crystal; space group; case; observed; functional; remark; result
trigonal GaAlN2; P3m1; -; -; SCAN; -; computed electronic band gap 3.30 eV
Cu3Au-type VPt3; -; -; VPt3 (phase not stated): ordered moment 1 μB (for V, 1.7 K, atomically ordered); r²SCAN; -; "electronic DOS in a window of about ±0.2 eV centered on the Fermi energy 0.937 states/eV per atom; spin polarization near E_F 63.33 %; largest local magnetic moment (spin contribution) 1.685 μB"
GeSSe; -; 2D form; -; r²SCAN; doubtful; E_vac − E_CBM 5.56 eV
tetragonal CdHg4S5; I-4m2; -; -; GGA-PBEsol; -; "cell parameter a 4.154 Å; cell parameter along the c axis 29.24 Å; density 7.076 g cm⁻³; mean distance to the closest neighbouring atom 2.538 Å"
monoclinic Ga3AlO6; Cm; +3.6% uniaxial strain along [100]; -; CHGNet 0.3.0 (machine-learned potential); -; average volume per atom 10.7 Å^3/atom
HfTa3Cr2C6; C2; spins alternating (001) planes; -; GGA-PBE; -; "electronic DOS in a window of about ±0.4 eV centered on the Fermi energy 0.406 states/eV per atom; largest local magnetic moment (spin contribution) 1.832 μB"
monoclinic MnFeCoNi; P2/m; -1.5% biaxial strain in the (001) plane; -; MACE-MPA-0 (machine-learned potential); -; "E_strain 5.206 meV atom⁻¹; average in-plane stress (tensile positive) -5.242 GPa"
monoclinic Al5InGa2Sb2As6; Pm; -1% uniaxial strain along [010]; -; GGA-PBEsol; -; "directionally averaged hole effective mass (harmonic mean) 0.282 m0; E_strain 0.775 meV atom⁻¹; uniaxial stress (+ tensile, − compressive) -0.950 GPa"
orthorhombic MgCdZn2O4; Amm2; -1.2% biaxial strain in the (001) plane; -; GGA-PBE; doubtful; "⟨ε_∞⟩ 5.043; n_avg (long-wavelength limit, mean over directions) 2.246"
Ti; Fm-3m; -; Ti (P63/mmc): shear modulus 43.8 GPa (293 K), Young's modulus 116 GPa (ultrasonic pulse-echo), Poisson's ratio 0.34 (>99% purity); EAM (force field); -; "Hill-averaged shear modulus G_H 34.19 GPa; Hill Young's modulus E_H 91.99 GPa; c11 120.5 GPa; c12 88.34 GPa; c44 56.32 GPa; ν (Hill average) 0.345"
hexagonal TaMoS2Se2; P-6m2; -; -; PBE+D3(BJ); -; average volume per atom 19.2 Å^3/atom
hexagonal close-packed potassium; -; -; K (Im-3m): plasma energy 3.94 eV (from optical plasma edge, core polarisation neglected), plasma energy 3.9 eV; AM05; -; "electronic DOS in a window of about ±0.2 eV centered on the Fermi energy 0.645 states/eV per atom; average Fermi velocity 8.508 10⁵ m/s; Drude plasma energy ħω_p averaged over directions 4.716 eV; basal-plane Drude plasma energy ħω_p 4.702 eV; free-carrier plasma energy in the c direction 4.742 eV; directionally averaged resistivity–mean free path product 19.97 10⁻¹⁶ Ω m²"
trigonal CoAuSn2; P-3m1; -; -; MACE-MPA-0 (machine-learned potential); -; minimum optical phonon frequency ω_min at the Γ point (imaginary modes negative) 86.52 cm⁻¹
orthorhombic PdPtSn8; C222; +1.5% uniaxial strain along [100]; -; GGA-PBEsol; -; average volume per atom 23.7 Å^3/atom
β-tellurium trioxide; -; -; -; r²SCAN+rVV10; -; computed min. direct gap 2.032 eV
tetragonal CaPbTi2O6; P4/mmm; at 4 GPa; -; PBEsol+U; -; average volume per atom 11.7 Å^3/atom